| compound | space group | case | theory | remark | result | experimental value |
|---|---|---|---|---|---|---|
| RbPbI3 | Pnma | - | derived from HSE06, and from the study of self-trapping (r2SCAN+rVV10, with the carrier's self-interaction removed) | - | theoretical band gap less the depth of the self-trapped hole's level 2.06 eV | - |
| Ba2YTaO6 | I4/m | (110) surface | r²SCAN | - | surface energy 1.13 J/m² | - |
| LaMoO$_{5}$ | P2$_{1}$/c, #14 | - | r²SCAN | - | electronic permittivity by r2SCAN 3.54 | - |
| LuRu | Pm-3m | (110) surface | r²SCAN | - | adsorption energy of F by r2SCAN -2.428 eV | - |
| delafossite CuGaO$_{2}$ | R-3m, #166 | - | HSE | - | theoretical least direct gap 3.88 eV | CuGaO2 (Pna21): band gap = 1.47 eV (powder, diffuse reflectance absorption edge) |
| Sc$_{2}$GaAs | Cmcm, #63 | - | r2SCAN+rVV10 | - | volume 20.2 Å³ per atom | - |
| Hg$_{2}$NpO$_{4}$ | P2$_{1}$/c, #14 | - | r2SCAN+rVV10 | - | net magnetic moment 0.00 μB per atom | - |
| BaCaS$_{2}$ | P4/mmm, #123 | - | r²SCAN | - | net magnetic moment 0.00 μB per atom | - |
| V$_{2}$C | P-3m1, #164 | dilute Pt solute | r²SCAN | - | heat of solution of Pt on V's site 1.18 eV; heat of solution of Pt on V's site at saturation 2.30 eV; change of volume by one atom of Pt on V's site 2.1 Å³; binding energy of Pt on V's site with a vacancy 1.68 eV | - |
| MgFeTi(PO$_{4}$)$_{3}$ | R3c, #161 | - | r2SCAN+U (on a learned potential's structures, which DFT didn't relax again where its forces were small, with any size correction from that potential's own relaxations) | - | migration barrier for interstitial H in all three directions 0.93 eV | - |
| Ca2Eu2In2N | I41/amd | - | r²SCAN | the magnetic order is undecided | largest atomic moment 6.62 μB; magnetisation 0.00 T; size of the spin polarisation at Fermi level 0.00 %; lead of parallel spins over the best other order -3 meV per magnetic atom | - |
| Cu$_{2}$ZnSiTeSe$_{3}$ | Cm, #8 | (010) surface | r²SCAN | - | surface energy 0.49 J/m² | - |